First-principles data

- MoCl$_3$, 2D sheet, +1.2% in-plane biaxial strain: GGA-PBE net magnetic moment μ 0.2 μB per atom
- NbMoN$_2$ [Pmm2]: LDA density of states within about 0.2 eV of the Fermi energy 0.392 states/eV per atom
- CrNbS$_4$ [Cmmm]: GGA-PBE net magnetic moment μ 0.4 μB per atom
- PdPt2Se3 [Cmc21]: r2SCAN+rVV10 density of states within about 0.4 eV of the Fermi energy 0.533 states/eV per atom
- PbMgTa$_2$N$_4$ [I$\bar{4}$m2]: PET-OMat-S (machine-learned potential) (remark: without LO-TO splitting) highest phonon wavenumber at q = 0 (without LO–TO splitting) 503 cm-1
- AgInClBr [Amm2]: optB88-vdW calculated band gap E$_g$ 1.1 eV
- alpha-cristobalite-like CO$_2$: GGA-PBE hole effective mass (harmonic mean over directions) 1.465 m0, G$_H$ 133.1 GPa, E$_{VRH}$ 295.1 GPa, elastic stiffness constant C$_{11}$ 325.1 GPa, elastic stiffness constant C$_{12}$ 22.79 GPa, elastic stiffness constant C$_{13}$ 58.95 GPa [observed: CO2 (solid, Pa-3): Young's modulus = 13.12 GPa (80 K)]
- TaNbTiN$_3$ [P$\bar{6}$2c]: LDA (remark: doubtful: it includes the strain energy of another functional's geometry) relative energy E$_{rel}$ (reference: P$\bar{6}$ ordering) -11.35 meV/atom
- LiLuO$_2$ [R$\bar{3}$m]: PBE0@PBE calculated band gap E$_g$ 7.2 eV
- SnHfS$_4$, 2D sheet: GGA-PBEsol electron affinity 6.3 eV
- MgSnN$_2$ [R3m]: GGA-PBEsol crystallographic density D$_x$ 5.047 g/cm3, average nearest-neighbour interatomic distance 2.047 Å, unit-cell parameter a 3.405 Å, unit-cell edge length c 16.81 Å, average first-shell bond length around the Sn site 1.992 Å
- ZrCu [Pm-3m]: LDA V/N 16 Å³/atom
- MgZnSiGeO$_6$ [R3], -3% (0001) biaxial strain: GGA-PBEsol (remark: doubtful) hole effective mass (harmonic mean over directions) 1.742 m0
- rhombohedral BiFeO$_3$ [R3c], -0.8% [0001] uniaxial strain: PET-OMat-S (machine-learned potential) (remark: not the ground state) V/N 13 Å³/atom [observed: unstrained BiFeO3 (R3c): volume = 12.48 Å³/atom (diffraction)]
- CoGa$_2$ [P4/mmm], constrained to the AgGa$_2$ lattice: PET-OMat-S (machine-learned potential) lowest Γ-point phonon frequency excluding acoustic modes (imaginary reported as negative) 87.73 cm-1
- Zn5S4Se [R3m], at 12 GPa: GGA-PBEsol hole effective mass (harmonic mean over directions) 0.396 m0
- Li4PH [I41/a]: PBE+D3(BJ) V/N 13 Å³/atom
- MnAl [Pm$\bar{3}$m]: RPBE (remark: not the ground state) largest on-site spin moment 2.616 μB [observed: MnAl (τ, P4/mmm): ordered moment = 1.94 μB (for Mn)]
- Ni [Im-3m]: LDA density of states within about 0.2 eV of the Fermi energy 1.867 states/eV per atom, mean magnitude of the group velocity on the Fermi surface 2.856 10⁵ m/s
- ordered RuGe$_{0.5}$Si$_{0.5}$ [P2$_1$/m]: GGA-PBE crystallographic density D$_x$ 8.756 g/cm3, average nearest-neighbour interatomic distance 2.467 Å, unit-cell parameter a 5.861 Å, b 3.025 Å, unit-cell edge length c 6.480 Å, angle between the a and c axes of the conventional cell 90.56 deg
- La$_2$LuAlO$_6$ [C2/m]: PBE+D3 m$_e$* 0.84 m0
- ordered Hf$_{0.5}$Zr$_{0.5}$O$_2$ [P$\bar{4}$m2], +1.5% (001) biaxial strain: GGA-PBEsol lowest Γ-point phonon frequency excluding acoustic modes (imaginary reported as negative) 53.45 cm-1, mean electronic dielectric constant ε$_∞$ 5.385
- Al7P3As2Sb2 [R3m]: GGA-PBEsol calculated band gap E$_g$ 0.2 eV
- ordered AlSb$_{0.25}$As$_{0.75}$ [Pmm2]: PET-OMat-S (machine-learned potential) ΔH$_f$ -0.4 eV atom⁻¹